alpha-cristobalite silica, (001) surface plane, slab thickness = 7.0 Å; PBE+rVV10L; calculated energy gap 3.5 eV [measured: bulk SiO2 (quartz, P3121): band gap 9.0 eV (approximate)]
MgO₆Zn₅ in P31m, No. 157; mBJ; calculated energy gap 3.0 eV
zinc blende cadmium sulfide in F-43m, No. 216, (110) surface plane, slab thickness = 12.6 Å; GLLB-SC; calculated energy gap 2.8 eV [measured: bulk CdS (cubic, F-43m): band gap 2.5 eV (direct)]
rubidium hexafluoroarsenate in R-3, No. 148, (11-20) surface plane, slab thickness = 7.6 Å; r²SCAN; calculated energy gap 6.6 eV
δ-GaSe in P63mc, sheet, 3 layers; PBE+D3(BJ); calculated energy gap 1.3 eV [measured: GaSe (P63mc): band gap 3.5 eV (film, 1 layer, 77 K, scanning tunnelling spectroscopy)]
MoSSe in P-3m1, No. 164, 2D sheet, 2L; PBE+D3(BJ); calculated energy gap 1.2 eV [measured: MoSSe (P3m1): band gap 1.96 eV (film, 1 layer, 13 K, scanning tunnelling spectroscopy)]
MgAl2, (0001) film, about 7 Å thick ({111} on the underlying cubic axes), with Cd for the outermost Al; GGA-PBE; calculated energy gap 0.0 eV
PbSi₅Sn₂ in Pm, No. 6; LDA (remark: doubtful: so small a gap may close between the k-points); calculated energy gap 0.1 eV
AlN₃Sc₂ in I4/mmm, No. 139; RPBE; calculated energy gap 0.3 eV
anatase hafnium oxide, (110) surface plane, slab thickness = 5.7 Å; HSE06@PBE; calculated energy gap 5.4 eV [measured: bulk HfO2 (amorphous): band gap 5.7 eV (electron energy loss spectroscopy)]
WS3 in P4/ncc; HSE06@PBE; calculated energy gap 1.4 eV
LiH in Fm-3m; GW (G₀W₀@PBEsol); calculated energy gap 4.7 eV
roquesite (copper indium sulfide), (110) surface plane, slab thickness = 3.9 Å; GGA-PBE; calculated energy gap 1.3 eV [measured: bulk CuInS2 (chalcopyrite, I-42d): band gap 1.53 eV (single crystal, 300 K, spectroscopic ellipsometry)]
RuAl2 in I4/mmm, (100) surface, 6.3 Å film; HSE06; calculated energy gap 0.0 eV [measured: bulk RuAl2 (Fddd): band gap 0.3 eV (polycrystal, 95% dense, Arrhenius fit of resistivity above 500 K)]
HfS₁₂Sn₄Zr, 2D sheet; HSEsol; calculated energy gap 1.8 eV
CdNbO₇VZn in P1, No. 1; r²SCAN; calculated energy gap 3.2 eV
Mo₃S₅Se in Cm, No. 8; HSE06@PBE; calculated energy gap 1.2 eV
diamond cubic silicon, (001) surface plane, 5.4 Å film with H-terminated surfaces; LDA; calculated energy gap 1.8 eV [measured: bulk Si (diamond, Fd-3m): band gap 1.11 eV (298 K)]
Li2AgSb in Cmcm, (100) surface, 12.1 Å film; HSE06@PBE; calculated energy gap 0.7 eV
Mo₂S₃Te, 2D sheet; HSE06@PBE; calculated energy gap 2.0 eV
C₅W₆ in C2/m, No. 12; r²SCAN; calculated energy gap 0.0 eV
tetragonal sodium thiophosphate; HSE06@PBE; calculated energy gap 3.3 eV [measured: band gap 4.05 eV (powder, UV-vis diffuse reflectance)]
AlGe₂SnY₂, (100)-oriented film, roughly 10 angstroms thick, using the ordered phase's crystallographic axes, outermost yttrium atoms replaced by scandium; GGA-PBEsol; calculated energy gap 0.0 eV
bismuth antimonide in R3m, No. 160, (11-20) surface plane, slab thickness = 6.7 Å; HSE06@PBE; calculated energy gap 0.5 eV
α-tin selenide, 2D sheet, layer number N = 1; HSE06@PBE; calculated energy gap 1.3 eV [measured: SnSe (alpha phase monolayer, staggered black-phosphorus type, Pnma): band gap 2.12 eV (monolayer, film, 4.2 K, scanning tunneling spectroscopy)]
RhSi₃Th in I4mm, No. 107, (100) surface plane, slab thickness = 4.2 Å; r²SCAN; calculated energy gap 0.0 eV [measured: bulk RhSi3Th (tI10, I4mm): band gap 0 eV (a metal, no gap)]
H₂O₆V₂Zr in P-3m1, No. 164; HSE03; calculated energy gap 3.9 eV
chalcopyrite-type zinc tin antimonide, (110) surface plane, slab thickness = 4.4 Å; optB88-vdW; calculated energy gap 0.6 eV [measured: bulk ZnSnSb2 (chalcopyrite, I-42d): band gap 0.4 eV (298 K)]
Bi2Sb2Se3Te3 in C2/m; HSEsol; calculated energy gap 0.2 eV
PtSi₂Ti in P2₁/m, No. 11; GGA-PBEsol; calculated energy gap 0.0 eV
AlBNSb in R3m, (11-20) surface, 6.8 Å film; LDA; calculated energy gap 0.3 eV
cotunnite-type ZrO2 in Pnma; PBE0@PBE; calculated energy gap 5.4 eV [measured: ZrO2 (phase not stated): band gap 5.8 eV (indirect)]